Calculated properties

| formula | space group | case | functional | remark | result | experiment |
|---|---|---|---|---|---|---|
| ordered InP0.75Sb0.25 | I-42m | - | PET-OMat-S (machine-learned potential) | without LO-TO splitting | highest-frequency Γ mode without LO–TO splitting 302 cm^-1 | - |
| γ-InSe | - | -3% (0001) biaxial strain | r2SCAN+D3(BJ) | without LO-TO splitting | highest-frequency Γ mode without LO–TO splitting 241 cm^-1 | unstrained InSe (gamma (layered), R3m): highest zone-centre phonon = 227 cm⁻¹ (Raman) |
| half-Heusler TiPtGe | F-43m | +3% biaxial strain in the (110) plane, other dimensions held | GW (G0W0 from PBE) | - | computed E_gap 1.05 eV | - |
| Ag4Co | I4/m | - | SevenNet-l3i5 (machine-learned potential) | - | enthalpy of formation 0.28 eV atom⁻¹ | - |
| ordered Rb0.8K0.2H | R-3m | - | PBEsol | - | volume 25.2 Å3/atom | - |
| Bi2Se5 | C2/m | - | GFN1-xTB (tight binding) | without LO-TO splitting | highest-frequency Γ mode without LO–TO splitting 219 cm^-1 | - |
| MgScCu2 | P63/mmc | - | PET-OMAD-S (machine-learned potential) | without LO-TO splitting | highest-frequency Γ mode without LO–TO splitting 303 cm^-1 | - |
| CaYSbS | R3m | - | PBEsol | without LO-TO splitting | highest-frequency Γ mode without LO–TO splitting 216 cm^-1 | - |
| Ba4TeSe3 | R-3m | - | PBEsol | - | hole conductivity effective mass (directional harmonic mean) 0.551 m0; G_VRH 21.38 GPa; Young's modulus E in the Hill approximation 54.00 GPa; elastic constant C11 64.67 GPa; elastic constant C12 20.61 GPa | - |
| WAl | P4/nmm | lattice parameters set to WSi values | PBEsol+SOC | - | electronic density of states near the Fermi level (within about 0.2 eV) 0.473 states/eV per atom; mean Fermi velocity ⟨vF⟩ 4.331 10⁵ m/s | - |
| WMoN | C2/m | - | r²SCAN | - | resistivity ρ at 300 K 41.3 micro-ohm cm | - |
| HfRhPtAu | Pmmm | - | LDA | - | electronic density of states near the Fermi level (within about 0.2 eV) 0.088 states/eV per atom; G_VRH 120.5 GPa; Young's modulus E in the Hill approximation 313.2 GPa; Voigt-Reuss-Hill Poisson ratio ν_VRH 0.299; polycrystalline P-wave velocity 4.829 km s⁻¹; shear sound speed (polycrystalline) 2.585 km s⁻¹ | - |
| Na3TeF | Pm-3m | +3.6% uniaxial strain along [111] | PBEsol | - | static relative permittivity 11.5 | - |
| RbBiOTe | R3m | - | PBEsol | - | volume 26.4 Å3/atom | - |
| V4FeW3 | Im-3m | - | PET-OMat-S (machine-learned potential) | - | bulk modulus K 229 GPa | - |
| Sc3SeS2 | Cmcm | - | PBEsol | - | polycrystalline P-wave velocity 6.577 km s⁻¹; shear sound speed (polycrystalline) 3.800 km s⁻¹; elastic Debye temperature θD 477.6 K | - |
| ScZrRh2 | Fm-3m | - | PBEsol | - | enthalpy of formation -0.88 eV atom⁻¹ | - |
| Ag2CdPbO4 | I-42m | - | HSE06 | - | computed E_gap 0.00 eV | - |
| antiperovskite Ti3InN | - | +1.5% strain applied along the [001] axis | r²SCAN | - | ρ_calc 6.206 g/cm3; average nearest-neighbor distance ⟨dNN⟩ 2.254 angstrom; minimum first-shell coordination distance d_min of In 2.931 angstrom; largest In–ligand distance in the first coordination shell 2.966 angstrom; average transverse strain -0.868 % | unstrained Ti3InN (cubic, Pm-3m): density = 6.15 g/cm³ (X-ray density) |
| CaLaZnNbO6 | P1 | - | HSE06 | - | computed minimum direct band gap 5.097 eV | - |
| HfTiGe2O8 | Cmm2 | - | PBEsol | - | volume 10.4 Å3/atom | - |
| CuAuAg4 | C2/m | - | LDA | - | bulk modulus K 152 GPa | - |
| Sn3Si6C | Imm2 | - | HSE06 | without LO-TO splitting | highest-frequency Γ mode without LO–TO splitting 502 cm^-1 | - |
| Ga4Pb | I4/m | lattice parameters set to Al4Pb values | PBEsol | - | electronic density of states near the Fermi level (within about 0.2 eV) 0.417 states/eV per atom | - |